DFT results

According to DFT (PBE), AgCl in F$\bar{4}$3m, no. 216 (ε = +3% along [110], all other strain components zero) has a lowest zone-centre optic mode frequency (negative when imaginary) of 106.4 cm⁻¹, a direction-averaged optical dielectric constant of 3.691 and a n$_∞$ (orientational average) of 1.921. In the lab, unstrained AgCl (NaCl type, Fm-3m) shows an electronic permittivity of 4.01. In the lab, unstrained AgCl (chlorargyrite, Fm-3m) shows a refractive index of 2.07 (at 589 nm, cubic). According to GW (G₀W₀@PBE), CaF$_2$ in Fm$\bar{3}$m, no. 225 has a computed band gap of 10.63 eV. In the lab, it shows a band gap of 12.0 eV. According to EAM (force field), PtCuAl4 in P4/mmm (at 2 GPa) has a mean atomic volume of 16.9 Å³/atom. At the DFT (PBEsol) level, InScN2 in R3m shows a mean atomic volume of 14.8 Å³/atom. At the DFT (PBEsol) level, a two-dimensional crystal of MnBi$_2$Te$_4$ shows an a-axis length of 4.250 Å, an average nearest-neighbor distance ⟨d$_{NN}$⟩ of 2.952 Å and a z$_{max}$ − z$_{min}$ of the atomic positions of 10.77 Å. At the DFT (PBE) level, Ba$_2$ZrFeO$_6$ in Fm$\bar{3}$m, no. 225 (remark: doubtful) shows a net magnetic moment μ of 0.20 μ_B/atom. At the DFT-LDA level, Ca$_3$SO$_6$ in Cmcm, no. 63 (under 2 GPa) shows a mean atomic volume of 14.7 Å³/atom. According to PET-OMAD-S+D3(BJ) (machine-learned potential), NaGaTe2 in I4/mcm has a Hill shear modulus of 14.87 GPa, a polycrystalline Young's modulus (Hill) of 38.55 GPa, an elastic stiffness c11 of 42.69 GPa, an elastic stiffness c12 of 30.19 GPa, an elastic stiffness c13 of 15.75 GPa and an elastic stiffness c33 of 76.89 GPa. At the DFT (PBEsol) level, Zn$_2$SSe in R$\bar{3}$m, no. 166 shows an elastic stiffness c13 of 59.82 GPa, an elastic stiffness c33 of 152.9 GPa, an elastic stiffness c44 of 45.12 GPa, a ν (Hill average) of 0.295, a polycrystalline longitudinal elastic wave velocity v$_l$ of 5.017 km/s and a transverse acoustic velocity v$_T$ in polycrystalline form of 2.706 km/s. At the MACE-MPA-0 (machine-learned potential) level, Na$_2$Hg$_2$CS in P$\bar{6}$m2, no. 187 (remark: doubtful: it relaxed to a cell whose proportions differ from the given one's by over 8%) shows a mean atomic volume of 21.3 Å³/atom. According to DFT (PBEsol), Cd$_3$HgS$_3$Se in Pm, no. 6 has a formation enthalpy of -0.50 eV atom⁻¹. According to DFT (PBE), Zr$_4$Co$_7$Ge$_6$ in Im$\bar{3}$m, no. 229 (+1.2% biaxial strain parallel to (111)) has a D(E) averaged from about 0.4 eV below to about 0.4 eV above E$_F$ of 0.556 states/eV per atom, an E$_{strained}$ − E$_{unstrained}$ of 4.525 meV/atom and a mean biaxial stress (tension positive) of 4.071 GPa. According to DFT (PBEsol), a two-dimensional crystal of Al$_4$TeSe$_2$S (ΔL/L$_0$ = +4% along the in-plane direction orthogonal to a shortest lattice vector, other dimensions clamped) has a lowest zone-centre optic mode frequency (negative when imaginary) of 55.65 cm⁻¹. At the MACE-MPA-0 (machine-learned potential) level, In$_4$P$_3$As in Cm, no. 8 (+1.5% biaxial strain parallel to (001)) shows an E$_{strained}$ − E$_{unstrained}$ of 3.634 meV/atom and a mean biaxial stress (tension positive) of 1.403 GPa. According to DFT-LDA, Mo4SSeTe6 in Pm has a computed minimum direct band gap of 0.799 eV. According to r²SCAN+D3(BJ), Hf$_3$Ta$_2$Se$_8$Te$_2$ in P3m1, no. 156 (under 0.5 GPa) has a change in cell volume of -1.534 %. According to SCAN, PbGe$_2$SnTe$_5$ in P3m1, no. 156 (remark: doubtful: it includes the strain energy of another functional's geometry) has a formation enthalpy of -0.12 eV atom⁻¹. According to rSCAN, a two-dimensional crystal of FeGa$_2$S$_4$ (remark: not the ground state) has an E$_{vac}$ − E$_{CBM}$ of 3.99 eV. At the DFT (PBEsol) level, W$_3$Mo$_3$Co$_7$ in R3m, no. 160 (uniaxially strained by +1% along [0001]) shows a mean atomic volume of 12.4 Å³/atom. According to DFT-LDA, NbWS2Se2 in P3m1 (-2.4% biaxial strain in the (0001) plane, other dimensions held) has a D(E) averaged from about 0.2 eV below to about 0.2 eV above E$_F$ of 0.463 states/eV per atom, an E$_{strained}$ − E$_{unstrained}$ of 18.91 meV/atom and a mean biaxial stress (tension positive) of -6.669 GPa. At the HSE06@PBE level, KLiH2Te2 in Pm shows a computed band gap of 3.11 eV. According to DFT (PBE), ZrMoGeSi$_3$ in Amm2, no. 38 (uniaxially strained by -1.5% along [100]) has a D(E) averaged from about 0.2 eV below to about 0.2 eV above E$_F$ of 0.394 states/eV per atom. According to DFT (PBEsol), Cs3BrI2 in C2/m (at 1.5 GPa) has a mean atomic volume of 39.8 Å³/atom. At the DFT-LDA level, La$_2$Mn$_3$AuSi$_4$ in P$\bar{4}$m2, no. 115 (+0.5% biaxial strain parallel to (001)) (remark: doubtful) shows a D(E) averaged from about 0.2 eV below to about 0.2 eV above E$_F$ of 0.901 states/eV per atom. At the DFT-LDA level, Mo$_4$S$_3$Se$_5$ in P3m1, no. 156 (25% unlike-species pairs, P3m1 ordering) shows a mean atomic volume of 18.6 Å³/atom. According to DFT (PBE), a sheet of MoTe2 has a WF of 4.50 eV. At the r2SCAN meta-GGA level, Hf$_5$TaN$_6$ in P2/m, no. 10 shows a D(E) averaged from about 0.4 eV below to about 0.4 eV above E$_F$ of 0.294 states/eV per atom. At the DFT (PBE) level, NaFeN in P63mc shows an a-axis length of 3.008 Å, a unit cell dimension c of 9.872 Å, a volumetric mass density of 3.985 g/cc, an average nearest-neighbor distance ⟨d$_{NN}$⟩ of 2.067 Å, a smallest first-neighbour distance of iron of 1.797 Å and a distance from Fe to its farthest first-shell neighbor of 1.797 Å. According to PET-OMat-S (machine-learned potential), antiperovskite Sc$_3$SnC has a formation enthalpy of -0.81 eV atom⁻¹. At the DFT-LDA level, Cu3Au-type HfRh$_3$ (under 10 GPa) shows a computed band gap of 0.00 eV. Measurements on HfRh3 (Cu3Au type, Pm-3m) at ambient pressure find a band gap of 0 eV (a metal, no gap). According to DFT-LDA, W$_2$MoSi$_6$ in C222, no. 21 (+1.5% biaxial strain parallel to (001)) has a computed band gap of 0.00 eV. At the DFT (PBEsol) level, zinc-blende SiGe in F-43m (-0.75% biaxial strain in the (001) plane) shows a m$_e$* of 0.26 mₑ.